| crystal | space group | case | functional | remark | result | observed |
|---|---|---|---|---|---|---|
| SrAg2Te2 | P-3m1 | - | optB88-vdW | - | lowest optical phonon at the zone centre (negative if imaginary) 36.77 cm⁻¹ | - |
| chalcopyrite-type zinc silicon phosphide | - | under biaxial strain of +1% in the (100) plane | GLLB-SC | - | calculated smallest direct gap 2.349 eV | unstrained ZnSiP2 (I-42d): smallest direct gap 2.96 eV (298 K) |
| IrPdNi2Si2 | P4mm, #99 | - | HSE06 | - | calculated band gap 0.00 eV | - |
| LaIrPt | P-6m2 | - | PBEsol | doubtful | resistivity from phonons at 300 K (in the basal plane) 40.33 μΩ cm; resistivity from phonons at 300 K (along c) 28.01 μΩ cm; electron-phonon coupling constant λ 0.104; electrons' mean free path at 300 K 33.44 nm | - |
| ordered In0.5Ga0.5BN2 | I-42m, #121 | -0.8% axial strain in the [001] direction | r2SCAN | - | volume 9.2 Å³/atom | - |
| Ta3AuZn2 | P4/mmm | - | HSE06 | - | energy of formation -0.02 eV/atom | - |
| Lu2ZrN3 | P-3m1, #164 | - | r2SCAN | - | volume 12.8 Å³/atom | - |
| PtSi2 | Fm-3m, #225 | - | HSE12s+SOC | doubtful | mean Fermi velocity 7.160 10⁵ m/s | - |
| cubic BaMoO3 | - | - | SG4 | - | density of states within about 0.2 eV of the Fermi level 0.365 states/eV per atom | - |
| LuTi2AlGa3 | Fmm2, #42 | - | PBEsol | - | bulk modulus 107 GPa | - |
| ordered LiCaBr0.5Cl2.5 | P1, #1 | - | HSE06 | - | transverse speed of sound in a polycrystal 2.219 km/s; elastic Debye temperature 253.0 K | - |
| HfSi3C4 | P-4m2, #115 | - | SevenNet-0 (machine-learned potential) | - | lowest optical phonon at the zone centre (negative if imaginary) 119.0 cm⁻¹ | - |
| chalcopyrite silver gallium telluride | - | under biaxial strain of +1.5% in the (110) plane | r2SCAN | - | lowest optical phonon at the zone centre (negative if imaginary) 31.55 cm⁻¹ | - |
| ScSiTe3 | P-31m, #162 | - | PET-OMat-S+D3(BJ) (machine-learned potential) | - | bulk modulus 28 GPa | - |
| Sc3As2 | R-3m, #166 | - | PBEsol | without LO-TO splitting | top optical phonon 263 cm-1 | - |
| ordered Zr0.5Ti0.5O2Br2 | C2, #5 | - | MACE-MPA-0+D3(BJ) (machine-learned potential) | - | volume 21.3 Å³/atom | - |
| Nb2Cr3Mo | R-3m, #166 | - | HSE06 | - | density of states within about 0.4 eV of the Fermi level 0.674 states/eV per atom; shear modulus (Hill average) 49.56 GPa; Young's modulus (Hill average) 139.6 GPa; highest zone-centre vibration of the computed cell 397.6 cm⁻¹; energy of mixing from NbCr2 and NbMo2 in the Fd-3m structure 24.06 meV/atom; Poisson's ratio (Hill average) 0.408 | - |
| TiVSi | P4/nmm, #129 | +1% axial strain in the [100] direction | PBEsol | - | lowest optical phonon at the zone centre (negative if imaginary) 163.9 cm⁻¹ | - |
| ordered Sc0.5Al0.5N | P-4m2, #115 | 6 GPa | PBEsol | without LO-TO splitting | top optical phonon 680 cm-1 | - |
| Sn3S2Se4 | P-3m1, #164 | - | optB88-vdW | doubtful: it includes the strain energy of another functional's geometry | energy of formation -0.43 eV/atom | - |
| Hf2InN | P63/mmc, #194 | - | PBEsol | - | elastic constant C33 255.6 GPa; elastic constant C44 103.0 GPa; Poisson's ratio (Hill average) 0.245; longitudinal speed of sound in a polycrystal 4.827 km/s; transverse speed of sound in a polycrystal 2.805 km/s; elastic Debye temperature 364.6 K | - |
| Ba2La4SO7 | R3m, #160 | - | r2SCAN+D4 | doubtful: it includes the strain energy of another functional's geometry | energy of formation -3.31 eV/atom | - |
| Co6Zn3Si2Ge | Cmmm, #65 | - | LDA | - | volume 10.7 Å³/atom | - |
| CsRb2LuI6 | R3, #146 | - | PBEsol | - | elastic constant C33 8.96 GPa; elastic constant C44 4.36 GPa; Poisson's ratio (Hill average) 0.365; longitudinal speed of sound in a polycrystal 1.821 km/s; transverse speed of sound in a polycrystal 0.839 km/s; elastic Debye temperature 75.86 K | - |
| GeAs2Te4 | R-3m, #166 | - | rVV10 | without LO-TO splitting | top optical phonon 180 cm-1 | - |
| strontium tungstate | I41/a, #88 | in the BaWO4 lattice | r2SCAN | without LO-TO splitting | top optical phonon 907 cm-1 | unstrained SrWO4 (I41/a): highest zone-centre phonon 921 cm⁻¹ (room-temperature Raman scattering) |
| Be2Hg2ZnS5 | I-4m2, #119 | -1.2% axial strain in the [110] direction | HSE06 | - | calculated smallest direct gap 2.050 eV | - |
| BaCdPH | P63mc, #186 | - | TASK | - | hole mass (harmonic mean over directions) 0.363 m_e | - |
| ZrNbGe | P4/nmm, #129 | - | HSE06 | - | volume 18.5 Å³/atom | - |
| Sr2Ni3AuZn4 | Amm2 | - | r2SCAN+rVV10 | - | density of states within about 0.4 eV of the Fermi level 0.500 states/eV per atom | - |
| Co3Ni | Pm-3m | at 3 GPa | LDA | - | net moment 1.32 μB/atom | - |
| KAlC2O6 | R-3, #148 | - | r2SCAN-L | doubtful | hole mass (harmonic mean over directions) 4.263 m_e | - |